Computed values

We ran r2SCAN+rVV10 on Li5Mg2Cu4Ge4 (F-43m) and found that its volume is 14.0 Å³/atom.
We ran r²SCAN on La3CuO (#62) and found that its bulk modulus is 64 GPa.
When B4 magnesium monosulfide (temperature: 300, grain: 20) is calculated with r2SCAN+rVV10, the lattice thermal conductivity in its best direction at 300 K by the Boltzmann equation in r2SCAN is 40.06 W/(m K), the mean lattice thermal conductivity with one isotope of each element at 300 K by the Boltzmann equation in r2SCAN is 40.71 W/(m K), the share of the heat-carrying phonons' scattering that is by four-phonon collisions at 300 K by the Boltzmann equation in r2SCAN is 14.4 %, the free path beyond which half of the heat is carried at 300 K by the Boltzmann equation in r2SCAN is 65.5 nm, the lattice thermal conductivity along a at 300 K by the Boltzmann equation in r2SCAN is 37.75 W/(m K) and the lattice thermal conductivity along b at 300 K by the Boltzmann equation in r2SCAN is 37.75 W/(m K).
Experiment gives SbSiTe3 (R-3) a band gap of 0.6 eV (powder, optical absorption edge). We ran HSE06 on SbSiTe3 (R-3) and found that its theoretical band gap is 1.14 eV.